PET-OMat-S (machine-learned potential) gives a neutral Se-on-Pb antisite in PbCdSeTe in R3m (28-atom cell, from the pure elements) a formation energy of 1.83 eV. PET-MAD-S 1.6 (machine-learned potential) predicts that a neutral Sn vacancy (site 3 of 3) in Sn$_4$Ge$_4$SSe$_7$ in Pm, No. 6 (vs. pure elements, 32 atoms/cell) (remark: doubtful: it includes the strain energy of another functional's geometry) has a formation energy of 1.49 eV. PBEsol gives Mn substituting for V (site 3 of 3) in V5S8 in C2/m (1 in 10) a spin polarisation near the Fermi level of 17.15 %, a net spin moment of the cell of 5.089 μB and a largest spin moment on one atom of 1.586 μB. HSE06 predicts that a (100)-oriented surface of Rh$_2$AgGa$_2$ in P4/mbm, No. 127 (t$_{film}$ = 3.5 Å) has a work function of 4.07 eV. PBEsol gives ZrCo$_4$P$_2$ in P4$_2$/mnm, No. 136 a bulk modulus of 243 GPa. r2SCAN gives HfZrNb$_2$N$_4$ in C2/m, No. 12 a lattice constant a of 10.52 Å, a lattice constant b of 3.175 Å, a lattice constant c of 5.496 Å and a β of the conventional cell of 99.21 °. PBEsol predicts that Nb7Mn6 in R-3m has a density of states within about 0.4 eV of the Fermi level of 1.337 states/eV per atom, a spin polarisation near the Fermi level of 7.21 % and a largest spin moment on one atom of 0.366 μB. PBEsol gives Hf$_3$Pd$_{12}$Ag in P4/mmm, No. 123 a density of states within about 0.4 eV of the Fermi level of 0.491 states/eV per atom. PBEsol predicts that Sc4In2Al2ON7 in R3m (far pair) (remark: doubtful: the cell, or its vacuum, may be too small for this result) has an interaction energy of the pair (negative for attraction) of 0.526 eV. PBEsol gives Mn$_2$Ga$_5$ in P4/mbm, No. 127 a density of states within about 0.4 eV of the Fermi level of 0.450 states/eV per atom, a spin polarisation near the Fermi level of -21.48 % and a largest spin moment on one atom of 2.153 μB. In experiments on it, the ordered moment is 1.777 μB (for Mn, neutron diffraction). HSE06 gives a (010)-oriented surface of In$_3$Se$_2$S$_2$ in C2/m, No. 12 (t$_{film}$ = 9.6 Å) (remark: doubtful: it includes the strain energy of another functional's geometry) a surface energy of 0.27 J/m2. r2SCAN gives a (10$\bar{1}$0)-oriented surface of Ti$_6$NO in P$\bar{3}$1c, No. 163 (t$_{film}$ = 8.9 Å) a surface energy of 2.15 J/m2.